Simulation summary

tetragonal CdZn2STe2 (space group I-4m2), neutral Te vacancy, supercell of 30 atoms by evGW@r²SCAN -> calculated width of the largest electronic gap close to E_F 2.439 eV, calculated gap between the highest occupied and lowest unoccupied levels 2.439 eV
tetragonal ReOCl4 (space group I4), S substitutional on O, 1 in every 5 substituted by r²SCAN+rVV10 -> calculated width of the largest electronic gap close to E_F 0.543 eV, calculated gap between the highest occupied and lowest unoccupied levels 0.543 eV
Cs2RuCl6 (space group Fm-3m), Rb substituting for Cs, 1 in 8 by DFT-HSE06 (remark: doubtful) -> calculated width of the largest electronic gap close to E_F 1.738 eV
tetragonal Rb2ZrBr6 (space group I4/m), K substitutional on Rb, 1 in every 8 substituted by evGW@r²SCAN -> calculated width of the largest electronic gap close to E_F 5.901 eV, calculated gap between the highest occupied and lowest unoccupied levels 5.901 eV
chalcopyrite silver indium telluride, P substitutional on Te, 1 in every 16 substituted by DFT-HSE06 -> calculated width of the largest electronic gap close to E_F 0.929 eV, calculated gap between the highest occupied and lowest unoccupied levels 0.000 eV; vs lab value: undoped AgInTe2 (I-42d): band gap 0.99 eV (300 K, indirect, absorption)
chalcopyrite magnesium germanium phosphide, Pd substitutional on Mg, 1 in every 8 substituted by DFT-PBEsol -> calculated width of the largest electronic gap close to E_F 0.528 eV, calculated gap between the highest occupied and lowest unoccupied levels 0.131 eV; vs lab value: undoped MgGeP2 (sphalerite, F-43m): band gap 2.0 eV
rhombohedral Ba2LaTaO6 (space group R-3), Mg substitutional on Ba, with 25% magnesium by DFT-r2SCAN -> calculated width of the largest electronic gap close to E_F 4.101 eV, calculated gap between the highest occupied and lowest unoccupied levels 4.101 eV
tetragonal lutetium pyrosilicate (space group P4_12_12), neutral O vacancy (site 2 of 4), supercell of 44 atoms by DFT-HSE06 -> calculated width of the largest electronic gap close to E_F 4.049 eV, calculated gap between the highest occupied and lowest unoccupied levels 4.049 eV; vs lab value: undoped Lu2Si2O7 (C2/m): optical gap 7.15 eV (10 K, exciton peak in synchrotron VUV luminescence excitation)
monoclinic In3Al2P4Sb (space group Cm) by DFT-HSE06 -> calculated width of the largest electronic gap close to E_F 1.076 eV, calculated gap between the highest occupied and lowest unoccupied levels 1.076 eV
Cu2InGaO4 (space group Imm2), S substituting for O (site 4 of 4), 1 in 16 by DFT-HSE06 -> calculated width of the largest electronic gap close to E_F 1.888 eV, calculated gap between the highest occupied and lowest unoccupied levels 1.888 eV
c-zirconium(IV) nitride (space group I-43d), Co substitutional on Zr, 1 in every 12 substituted by B3PW91 (remark: doubtful) -> calculated width of the largest electronic gap close to E_F 0.785 eV, net spin magnetization integrated over the cell 0.250 μB, largest local magnetic moment (spin contribution) 0.122 μB; vs lab value: undoped Zr3N4 (cubic Th3P4 type, I-43d): band gap 1.6 eV (direct; spectroscopy combined with theory, soft X-ray spectroscopy)
trigonal PbVAsO6 (space group P312), neutral vanadium self-interstitial, supercell of 27 atoms by AM05 (remark: doubtful) -> calculated width of the largest electronic gap close to E_F 0.445 eV
monoclinic MgZn7SSe7 (space group Cm) by B1WC -> calculated width of the largest electronic gap close to E_F 2.453 eV, calculated gap between the highest occupied and lowest unoccupied levels 2.453 eV
Ta2O5 (space group Pmmn), C substituting for O (site 3 of 3), 5% C by DFT-HSE06 (remark: doubtful: the run may have ended in a false, metastable or unconverged electronic or spin state) -> calculated width of the largest electronic gap close to E_F 1.151 eV, calculated gap between the highest occupied and lowest unoccupied levels 1.151 eV, largest local magnetic moment (spin contribution) 0.002 μB; vs lab value: undoped Ta2O5 (Amm2): band gap 4.0 eV (powder, diffuse reflectance)
cubic Cs2KMoF6 (space group Fm-3m), Ra substitutional on Cs, 1 in every 6 substituted by DFT-r2SCAN -> calculated width of the largest electronic gap close to E_F 1.730 eV, calculated gap between the highest occupied and lowest unoccupied levels 0.000 eV
orthorhombic YLuS3 (space group Cmcm) by r²SCAN+SOC -> calculated width of the largest electronic gap close to E_F 1.060 eV, calculated gap between the highest occupied and lowest unoccupied levels 1.060 eV
monoclinic BiIn3Se6 (space group P2_1/m), Hf substitutional on Bi, 1 in every 4 substituted by optB88-vdW -> calculated width of the largest electronic gap close to E_F 0.780 eV, calculated gap between the highest occupied and lowest unoccupied levels 0.000 eV
chalcopyrite zinc silicon phosphide (space group I-42d), Ru substitutional on Si, 1 in every 10 substituted by HISS -> calculated width of the largest electronic gap close to E_F 1.869 eV, calculated gap between the highest occupied and lowest unoccupied levels 1.869 eV; vs lab value: undoped ZnSiP2 (I-42d): band gap 2.07 eV (experimental pseudodirect gap quoted from Landolt-Börnstein)
defect wurtzite HC2N3, neutral H vacancy, supercell of 48 atoms by DFT-HSE06 -> calculated width of the largest electronic gap close to E_F 3.610 eV, calculated gap between the highest occupied and lowest unoccupied levels 2.318 eV, net spin magnetization integrated over the cell 1 μB, largest local magnetic moment (spin contribution) 0.510 μB
orthorhombic MgScInS4 (space group Imma), Se substitutional on S (next to 1 In, 2 Mg and 1 Sc), 1 in every 16 substituted by PBEsol0 -> calculated width of the largest electronic gap close to E_F 2.167 eV, calculated gap between the highest occupied and lowest unoccupied levels 2.167 eV
monoclinic In3Ga5P8 (space group Cm), Cd substitutional on Ga (site 2 of 5), 1 in every 15 substituted by MVS -> calculated width of the largest electronic gap close to E_F 1.768 eV, calculated gap between the highest occupied and lowest unoccupied levels 0.000 eV
monoclinic Cs3RbHg2Sn2 (space group Pm), K substitutional on Rb, 1 in every 4 substituted by DFT-PBEsol -> calculated width of the largest electronic gap close to E_F 0.366 eV, calculated gap between the highest occupied and lowest unoccupied levels 0.366 eV
ilmenite-type zinc metasilicate, Sn substitutional on Si, with 7.14% tin by DFT-HSE06 -> calculated width of the largest electronic gap close to E_F 5.561 eV, calculated gap between the highest occupied and lowest unoccupied levels 5.561 eV
trigonal Mo4SSe2Te5 (space group P3m1) by HISS -> calculated width of the largest electronic gap close to E_F 0.395 eV, calculated gap between the highest occupied and lowest unoccupied levels 0.395 eV